DFT results

GeSnS2Se2, 2D sheet / PBE / ionization potential 6.02 eV
SnSi3O8 in Pmm2, +2% uniaxial strain along [001], other dimensions held / PBE / hole mass (harmonic mean over directions) 1.382 m_e / energy relative to the unstrained cell 6.373 meV/atom / uniaxial stress, positive in tension 10.89 GPa
RuAg in Pmmn / PBEsol / volume 14.9 Å³ per atom
SnSe in P42/mmc, on the lattice of PtSe / LDA / calculated band gap 0.00 eV [observed: unstrained SnSe (orthorhombic distorted rocksalt): band gap = 0.9 eV]
AlGaIn3Sb5 in R3m / PBEsol / volume 32.3 Å³ per atom
CaBaF2I2 in R3m / PBE+D3 / volume 28.9 Å³ per atom
NbHf2TiSi4 in Pmmm / PBE / density of states within about 0.2 eV of the Fermi level 0.511 states/eV per atom
HfSSe in P3m1, +4.5% uniaxial strain along [0001] / PET-OMat-S+D3(BJ) (machine-learned potential) (remark: without LO-TO splitting) / top optical phonon 303 cm⁻¹
In2Ga3As3Sb2 in R3m / LDA / energy of formation -0.12 eV per atom
Pt2Si3 in P63/mmc / PET-OMat-S (machine-learned potential) / energy of formation -0.54 eV per atom
CuAl in P-6m2, +1.6% biaxial strain in the (0001) plane / vdW-DF2 / volume 14.8 Å³ per atom [observed: unstrained CuAl (C2/m): volume = 14.03 Å³/atom (diffraction)]
Sn2MgSr2BaO8 in P-3m1 / PBE (remark: without LO-TO splitting) / top optical phonon 738 cm⁻¹
Co9TiTa2 in P-3m1, +1.2% uniaxial strain along [0001] / PBE / mean transverse strain -0.240 %
KYS2 in R-3m, +1.5% uniaxial strain along [11-20], other dimensions held / PBEsol / hole mass (harmonic mean over directions) 0.544 m_e / energy relative to the unstrained cell 1.552 meV/atom / uniaxial stress, positive in tension 1.392 GPa
GaIn2Sb2As in Cm / LDA (remark: doubtful: it includes the strain energy of another functional's geometry) / energy of formation -0.11 eV per atom
Bi2Mg2Ca in P-3m1, +1% biaxial strain in the (0001) plane, other dimensions held / r²SCAN (remark: without LO-TO splitting) / top optical phonon 237 cm⁻¹
Nb3ZrHfCN4 in Imm2, -1% biaxial strain in the (001) plane / PET-OMAD-S (machine-learned potential) / volume 11.0 Å³ per atom
Co7Mn in P4/mmm, +3% biaxial strain in the (001) plane, other dimensions held / PBEsol / net moment 1.91 μB per atom
Nb2O5 in P2/m / MACE-MPA-0 (machine-learned potential) (remark: doubtful) / volume 14.5 Å³ per atom [observed: Nb2O5 (C2/c): volume = 11.91 Å³/atom (diffraction)]
FeCoPt2 in Fm-3m / MACE-MPA-0 (machine-learned potential) (remark: not the ground state) / lowest optical phonon at the zone centre (negative if imaginary) 81.94 cm⁻¹
YFe4Si2 in Pmn21 / PBE / lattice constant a 3.751 Å / lattice constant b 7.164 Å / lattice constant c 7.055 Å
ZrHfPb2O6 in P4/mmm / LDA (VWN) / calculated band gap 2.34 eV
BaSnPCl in R3m / revTPSS / hole mass (harmonic mean over directions) 0.854 m_e
NbTaY2O8 in C2, +0.75% uniaxial strain along [001] / HSE06 / calculated smallest direct gap 5.494 eV
ScYN2 in P4/mmm, +5.4% shear strain between [001] and [110] / WC (remark: without LO-TO splitting) / top optical phonon 525 cm⁻¹
W3V2 in C2/m, +3.6% uniaxial strain along [001], other dimensions held / PBEsol / density of states within about 0.2 eV of the Fermi level 0.622 states/eV per atom / uniaxial stress, positive in tension 12.65 GPa
Ta2SiGe in Pmm2, +1.5% uniaxial strain along [010], other dimensions held / PBEsol / lowest optical phonon at the zone centre (negative if imaginary) 123.2 cm⁻¹
TiHf3S4Se4 in P3m1 / PET-MAD-S 1.6+D3(BJ) (machine-learned potential) / volume 22.8 Å³ per atom
W2TeO9 in Cmmm, -3.6% uniaxial strain along [100], other dimensions held / PBE (remark: doubtful) / hole mass (harmonic mean over directions) 1.703 m_e / energy relative to the unstrained cell 23.90 meV/atom
MoZrN2 in R-3m / r²SCAN / density of states within about 0.2 eV of the Fermi level 0.522 states/eV per atom / mean Fermi velocity 4.820 10⁵ m/s
MgCl2 in Ibam / PBE+D3(BJ) / density 2.067 g/cm³ / mean distance to the nearest neighbour 2.371 Å / lattice constant a 6.153 Å / lattice constant c 6.480 Å / mean distance from the Mg site to its 4 nearest neighbours 2.371 Å [observed: MgCl2 (hexagonal, R-3m): density = 2.333 g/cm³ (calculated from X-ray cell)]
WMoSe4 in Pmmn, +0.5% uniaxial strain along [010] / MACE-MPA-0+D3(BJ) (machine-learned potential) (remark: without LO-TO splitting) / top optical phonon 321 cm⁻¹